Calculated properties

revPBE+D3 predicts that cubic RbOs₂O₆ (space group Fd3̄m, #227) has a local spin moment on Os of 0.00 μ_B. In experiments on CsAuI3 (I4/mmm), a = 8.285, c = 12.085 Å (tetragonal distorted perovskite, single crystal, 298 K, single-crystal X-ray diffraction). r2SCAN-L gives tetragonal CsAuI3 perovskite (space group I4/mmm) an a-axis lattice constant of 8.366 Å and a cell parameter along the c axis of 12.231 Å. Measurements on SnP2S6 (R3) find a = 5.999, c = 19.424 Å (layered rhombohedral R3, hexagonal setting). r2SCAN0 predicts that SnP2S6 (space group R3) has an a-axis lattice constant of 6.029 Å and a cell parameter along the c axis of 20.339 Å. r2SCAN gives Y2C electride (space group R-3m) an energy required to separate the solid into free neutral atoms of 5.71 eV per atom. r2SCAN+D4 predicts that monoclinic CuCd(SeO₃)₂ (space group P2₁/c, #14) has an E_f of -1.0 eV per atom. Experiment gives Y3Sc2Al3O12 (Ia-3d) a = 12.271 Å (diffraction). r2SCAN+rVV10 predicts that cubic yttrium scandium aluminium garnet (space group Ia3̄d, #230) has an a-axis lattice constant of 12.303 Å. Measurements on CuFeS2 (I-42d) find a Debye temperature of 294 K (chalcopyrite). HSE06+D3 predicts that CuFeS2 (space group I-42d) (remark: D3 may have made this false) has a Debye temp. of 307 K. When CuMnO2 (C2/m) is measured, the volume is 11.38 Å³/atom (diffraction). HSE06+D3 predicts that crednerite CuMnO₂ has a volume of 11 Å³/atom. BLYP predicts that monoclinic RbBiGeS₄ (space group P2₁/c, #14) (remark: it relaxed far from the starting structure) has an a-axis lattice constant of 7.033 Å, a b of 7.682 Å, a cell parameter along the c axis of 18.554 Å and a ∠(a, c) of 105.13 °. In experiments on Ba3InS4Cl (I4/mcm), a = 8.361, c = 14.381 Å (296 K, diffraction). PBE gives tetragonal Ba₃InS₄Cl (space group I4/mcm, #140) a cell parameter along the c axis of 14.547 Å. Experiment gives MgI2 (P-3m1) a volume of 34.18 Å³/atom (150 K, diffraction). r2SCAN predicts that CdI2-type magnesium diiodide (space group P3̄m1, #164) has a volume of 36 Å³/atom. Experimentally, BaSnO3 (Pm-3m) has a shear modulus of 99.9 GPa (cubic, ceramic, 298 K, about 95% dense), a Young's modulus of 244 GPa (powder, ultrasonic pulse-echo) and a Poisson's ratio of 0.221 (polycrystal, 95% dense, ultrasonic pulse-echo). LAK predicts that cubic barium metastannate has a polycrystalline shear modulus G of 105 GPa, a polycrystalline Young's modulus E of 258 GPa, a polycrystalline Poisson's ratio ν of 0.224, a C11 of 288 GPa, a C12 of 89.9 GPa and a C13 of 89.9 GPa. PBE+U predicts that monoclinic tungsten(IV) oxide has a theoretical direct band gap of 1.28 eV. In experiments on CaMgSiO4 (Pnma), the volume is 12.20 Å³/atom (diffraction). RPBE gives monticellite (calcium magnesium orthosilicate) (space group Pnma, #62) a volume of 13 Å³/atom. Measurements on CaBi2 (Cmcm) find a = 4.721, c = 4.619 Å (ZrSi2-type orthorhombic, 273 K, Cmcm setting, powder X-ray diffraction, on the paper's own axes). r2SCAN+D4 gives CaBi2 (space group Cmcm) an a-axis lattice constant of 4.745 Å, a b of 17.341 Å and a cell parameter along the c axis of 4.506 Å. Experiment gives NbSi2 (P6222) a formation enthalpy of -32.1 kcal/mol, or -0.464 eV/atom (298 K). HSE06 gives C40 NbSi2 (space group P6222) an E_f of -0.6 eV per atom.